Simulation summary

Crystal & Space group & Case & Theory & Result & lab value \\
\hline
Ca3ZnO & Pm-3m & - & DFT (r2SCAN) & lattice constant a 4.803 Å; density 3.021 g/cm³; mean distance to the nearest neighbour 2.601 Å & - \\
MgZn3Te4 & P-43m, No. 215 & - & DFT (r2SCAN) & lattice constant a 6.204 Å; density 5.082 g/cm³; mean distance to the nearest neighbour 2.675 Å; shortest distance from Mg to its first shell of neighbours 2.762 Å; longest distance from Mg to its first shell of neighbours 2.762 Å & - \\
Sr3Sc2O5S & P4/mmm, No. 123 & +2.25% biaxial strain in the (001) plane & DFT (r2SCAN) & lattice constant a 4.160 Å; lattice constant c 10.59 Å; density 4.210 g/cm³; mean distance to the nearest neighbour 2.328 Å; shortest distance from S to its first shell of neighbours 3.332 Å; longest distance from S to its first shell of neighbours 4.160 Å & - \\
MgTiN2 & R-3m, No. 166 & - & hybrid DFT (HSE06) & lattice constant a 2.999 Å; lattice constant c 14.91 Å; density 4.297 g/cm³; mean distance to the nearest neighbour 2.101 Å; mean distance from Ti to its 6 nearest neighbours 2.069 Å & - \\
B2BrI5 & Pm & at 2 GPa & HSE06+D3 & lattice constant a 6.651 Å; lattice constant b 6.829 Å; lattice constant c 6.685 Å; density 4.634 g/cm³; mean distance to the nearest neighbour 2.048 Å; shortest distance from Br to its first shell of neighbours 1.891 Å & - \\
YTlSSe & P-6m2, No. 187 & -1.2% uniaxial strain along [0001] & DFT (r2SCAN) & lattice constant a 4.096 Å; lattice constant c 15.12 Å; density 6.111 g/cm³; mean distance to the nearest neighbour 2.917 Å; shortest distance from Tl to its first shell of neighbours 3.245 Å; longest distance from Tl to its first shell of neighbours 3.290 Å & - \\
LaIrGa3 & I4mm & - & DFT (PBEsol) & lattice constant a 4.291 Å; lattice constant c 10.54 Å; density 9.243 g/cm³; mean distance to the nearest neighbour 2.606 Å & - \\
InAl2P3 & I-4m2, No. 119 & +1% uniaxial strain along [001] & DFT (r2SCAN) & lattice constant a 3.953 Å; lattice constant c 17.02 Å; density 3.269 g/cm³; mean distance to the nearest neighbour 2.407 Å; shortest distance from P to its first shell of neighbours 2.379 Å; longest distance from P to its first shell of neighbours 2.531 Å & - \\
Al7As2Sb5 & R3m, No. 160 & -1% uniaxial strain along [11-20] & hybrid DFT (HSE06) & lattice constant a 4.267 Å; lattice constant c 73.31 Å; density 4.111 g/cm³; mean distance to the nearest neighbour 2.573 Å; shortest distance from As to its first shell of neighbours 2.469 Å; longest distance from As to its first shell of neighbours 2.568 Å & - \\
Cd4ZnSTe4 & R3m, No. 160 & -0.5% biaxial strain in the (11-20) plane & hybrid DFT (HSE06) & lattice constant a 4.471 Å; lattice constant c 54.84 Å; density 5.523 g/cm³; mean distance to the nearest neighbour 2.692 Å; shortest distance from Zn to its first shell of neighbours 2.653 Å; longest distance from Zn to its first shell of neighbours 2.711 Å & - \\
KCuSe & P6_3/mmc, No. 194 & - & hybrid DFT (HSE06) & lattice constant a 4.199 Å; lattice constant b 7.273 Å; lattice constant c 9.694 Å; density 4.075 g/cm³; mean distance to the nearest neighbour 2.759 Å; mean distance from Se to its 3 nearest neighbours 2.424 Å & a = 4.18, c = 9.54 Å (diffraction) \\
PbHg3S4 & I-42m, No. 121 & - & DFT (r2SCAN) & lattice constant a 6.108 Å; lattice constant c 12.08 Å; density 6.908 g/cm³; mean distance to the nearest neighbour 2.604 Å; mean distance from Hg to its 4 nearest neighbours 2.576 Å & - \\
2H-TaS2 & P6_3/mmc, No. 194 & +1.5% biaxial strain in the (0001) plane & r2SCAN+D3(BJ) & lattice constant a 3.370 Å; lattice constant c 12.05 Å; density 6.867 g/cm³; mean distance to the nearest neighbour 2.479 Å; shortest distance from Ta to its first shell of neighbours 2.479 Å; longest distance from Ta to its first shell of neighbours 2.479 Å & unstrained TaS2 (P63/mmc): a = 3.316, c = 12.07 Å; unstrained TaS2 (hexagonal, P63/mmc): density 6.86 g/cm³ \\
ZrSnS3Se & C2/m, No. 12 & - & DFT (r2SCAN) & lattice constant a 12.90 Å; lattice constant b 7.502 Å; lattice constant c 7.389 Å; density 4.320 g/cm³; mean distance to the nearest neighbour 2.588 Å; β of the conventional cell 124.1 ° & - \\
CdZn2In2O6 & R3m, No. 160 & at 10 GPa & hybrid DFT (HSE06) & lattice constant a 3.385 Å; lattice constant c 42.12 Å; density 6.781 g/cm³; mean distance to the nearest neighbour 2.003 Å; shortest distance from O to its first shell of neighbours 1.903 Å; longest distance from O to its first shell of neighbours 2.146 Å & - \\
Na2AsPS4 & P1, No. 1 & -1% uniaxial strain along [001] & DFT (r2SCAN) & lattice constant a 5.601 Å; lattice constant b 5.762 Å; lattice constant c 6.759 Å; density 2.493 g/cm³; mean distance to the nearest neighbour 2.310 Å; shortest distance from As to its first shell of neighbours 2.176 Å & - \\
Cd3S2Se & Imm2, No. 44 & - & DFT (r2SCAN) & lattice constant a 4.215 Å; lattice constant b 12.65 Å; lattice constant c 5.959 Å; density 5.019 g/cm³; mean distance to the nearest neighbour 2.562 Å & - \\
ScRhAu2 & P4/mmm, No. 123 & +3% uniaxial strain along [110] & DFT (r2SCAN) & lattice constant a 3.995 Å; lattice constant c 4.181 Å; density 13.49 g/cm³; mean distance to the nearest neighbour 2.767 Å; shortest distance from Au to its first shell of neighbours 2.767 Å; longest distance from Au to its first shell of neighbours 2.891 Å & - \\
Ba3Hf2S7 & I4/mmm, No. 139 & - & DFT (r2SCAN) & lattice constant a 4.975 Å; lattice constant c 25.66 Å; density 5.194 g/cm³; mean distance to the nearest neighbour 2.685 Å & - \\
RuPd2NiGe2 & P-4m2, No. 115 & - & DFT (r2SCAN) & lattice constant a 3.675 Å; lattice constant c 6.396 Å; density 9.954 g/cm³; mean distance to the nearest neighbour 2.428 Å & - \\
Sr2IrNi2 & Immm & - & DFT (r2SCAN) & lattice constant a 4.306 Å; lattice constant b 5.162 Å; lattice constant c 9.376 Å; density 7.726 g/cm³; mean distance to the nearest neighbour 2.699 Å & - \\
PbHg2ZnTe4 & Pmm2, No. 25 & - & DFT (r2SCAN) & lattice constant a 4.574 Å; lattice constant b 9.909 Å; lattice constant c 6.395 Å; density 6.784 g/cm³; mean distance to the nearest neighbour 2.783 Å; mean distance from Te to its 4 nearest neighbours 2.886 Å & - \\
Ta2W3C5 & Amm2, No. 38 & - & DFT (r2SCAN) & lattice constant a 2.848 Å; lattice constant b 14.82 Å; lattice constant c 5.129 Å; density 14.94 g/cm³; mean distance to the nearest neighbour 2.211 Å & - \\
LaCoP & I4_1md, No. 109 & +1.6% biaxial strain in the (001) plane & DFT (r2SCAN) & lattice constant a 4.141 Å; lattice constant c 13.39 Å; density 6.621 g/cm³; mean distance to the nearest neighbour 2.507 Å; shortest distance from Co to its first shell of neighbours 2.285 Å; longest distance from Co to its first shell of neighbours 2.327 Å & - \\